Q: What does DFT (PBE) give for RbTlF4 (P4/mbm)?
A: The harmonic mean of the directional hole effective masses is 1.335 m_e.

Q: What does PET-MAD-S 1.6+D3(BJ) (machine-learned potential) give for gamma-nitrate of potash (remark: doubtful: it relaxed to a cell whose proportions differ from the given one's by over 8%)?
A: The V/N is 14.4 A^3/atom.
In the lab, KNO3 (R3m) shows a volume of 15.53 Å³/atom (298 K, diffraction).

Q: What does revPBE give for palladium (at 3 GPa)?
A: The electronic density of states near the Fermi level (within about 0.2 eV) is 2.151 states/eV per atom and the mean carrier speed at the Fermi energy is 2.918 10⁵ m/s.

Task: estimate the DFT (PBE) result for cubic strontium titanium oxide (at 8 GPa).
Answer: static dielectric constant 784.7
Experimentally, SrTiO3 (Pm-3m) at ambient pressure has a static permittivity of 310 (300 K, at 10-1000 GHz).

Q: What does rev-vdW-DF2 give for ReSnS2Te2 (P-6m2)?
A: The computed band gap is 0.00 eV.

Q: What does DFT (r2SCAN) give for cubic lanthanum(III) oxide (Ia-3, #206) (+0.8% biaxial strain in the (111) plane)?
A: The lowest q = 0 optical phonon frequency ν_opt (minus sign if imaginary) is 76.29 1/cm, the average electronic part of the relative permittivity is 3.983, the zero-frequency electronic refractive index (directional average) is 1.996 and the birefringence Δn (ne − no) is 0.005.
Measurements on unstrained La2O3 (P-3m1) find an electronic permittivity of 4 (refractive index squared) and a refractive index of 2.03 (at 589 nm, only one index listed).

Q: What does DFT (PBE) give for ordered AlAs0.5Sb0.5 (P-4m2, #115)?
A: The single-crystal elastic constant C13 is 41.21 GPa, the single-crystal elastic constant C33 is 88.08 GPa, the single-crystal elastic constant C44 is 42.27 GPa, the Hill-averaged Poisson ratio is 0.254, the calculated Vickers hardness (empirical relation) is 5.065 GPa and the longitudinal acoustic velocity (polycrystalline average) is 5.106 km/s.

Q: What does r2SCAN+rVV10 give for alpha-SnO (P4/nmm) (-0.75% biaxial strain in the (001) plane)?
A: The V/N is 16.8 A^3/atom.
Experiment gives unstrained SnO (P4/nmm) a volume of 18.13 Å³/atom (296 K, diffraction).

Q: What does SevenNet-0 (machine-learned potential) give for NaMnP (P4/nmm, #129) (-1.5% biaxial strain in the (100) plane)?
A: The strain energy is 1.961 meV per atom and the mean in-plane stress (negative in compression) is -1.226 GPa.

Q: What does DFT (PBEsol) give for Pd3Au3Sn2 (Pmm2, #25) (at 12 GPa)?
A: The electronic density of states near the Fermi level (within about 0.2 eV) is 0.367 states/eV per atom.

Q: What does rev-vdW-DF2 give for CrMnP2S6 (C2, #5) (+1.5% biaxial strain in the (001) plane, other dimensions held) (remark: doubtful: the average over energy may be far from the value at the Fermi level itself, and can even change the other way)?
A: The electronic density of states near the Fermi level (within about 0.2 eV) is 0.235 states/eV per atom and the spin polarization near the Fermi level is -75.11 %.

Task: estimate the PET-OMAD-S+D3(BJ) (machine-learned potential) result for ZrGeSi2O8 (Pm).
Answer: V/N 9.3 A^3/atom

Task: estimate the AM05 result for Rb2Sn2O3 (R-3m, #166) (-0.5% biaxial strain in the (0001) plane) (remark: doubtful: the differences between the cells may be largely numerical noise or rounding).
Answer: harmonic mean of the directional hole effective masses 0.247 m_e

Task: estimate the PET-MAD-S 1.6 (machine-learned potential) result for GaSc2N3 (I4/mmm).
Answer: shear modulus (VRH average) 146.1 GPa, polycrystalline Young's modulus (Hill) 352.3 GPa, single-crystal elastic constant C11 406.8 GPa, single-crystal elastic constant C12 45.80 GPa, single-crystal elastic constant C13 133.5 GPa and single-crystal elastic constant C33 358.3 GPa

Q: What does optB86b-vdW give for ZrTa3Si4 (Pm, #6) (remark: doubtful: it includes the strain energy of another functional's geometry)?
A: The formation energy from the elements is -0.51 eV atom⁻¹.

Task: estimate the SevenNet-l3i5 (machine-learned potential) result for Nd2Ti2O5Se (P4/mmm) (remark: without LO-TO splitting).
Answer: ω_max(Γ) 646 1/cm

Task: estimate the PBE+D3(BJ) result for Re3SnS4Se4 (Pmm2, #25).
Answer: electronic density of states near the Fermi level (within about 0.4 eV) 0.339 states/eV per atom

Task: estimate the WC result for chromium orthovanadate (I4_1md, #109).
Answer: net magnetic moment μ 0.50 μB per atom

Task: estimate the DFT (LDA) result for AuAg2 (P-3m1, #164).
Answer: V/N 16.2 A^3/atom

Q: What does LAK give for AgAuSn8 (C222, #21) (on the lattice of NiAuSn8)?
A: The electronic density of states near the Fermi level (within about 0.2 eV) is 0.383 states/eV per atom.

Q: What does DFT (PBE) give for cubic K3Sb (Fm-3m) (at 3 GPa)?
A: The CBM effective mass is 0.15 m_e.

Q: What does MS2 give for an atomically thin sheet of BiSbTe3?
A: The CBM depth below vacuum is 4.49 eV.

Task: estimate the DFT (r2SCAN) result for In2Ga3AlP6 (Cm) (at 9 GPa).
Answer: a-axis lattice constant 18.99 angstrom, cell length b 3.514 angstrom, c-axis lattice parameter 6.805 angstrom, calculated density 4.890 g/cm³, mean NN distance 2.351 angstrom and distance from aluminum to the closest atom in its first coordination shell 2.335 angstrom

Task: estimate the DFT (PBE) result for Ta2Nb3N5 (R-3m) (at 20 GPa).
Answer: V/N 10.2 A^3/atom